Simulation summary

In the lab, SnS (orthorhombic (GeS-type, Pnma)) shows an electron affinity of 3.78 eV ((100) face, photoemission plus optical absorption).
Task: estimate the r²SCAN-L result for the (100) surface of SnS [P4/nmm] (10.4 Å film).
Answer: CBM depth below vacuum 3.73 eV

Task: estimate the GGA-PBEsol result for the (11-20) face of rhombohedral PbHfO3 [R-3, rhombohedral] (5.6 Å film).
Answer: CBM depth below vacuum 2.54 eV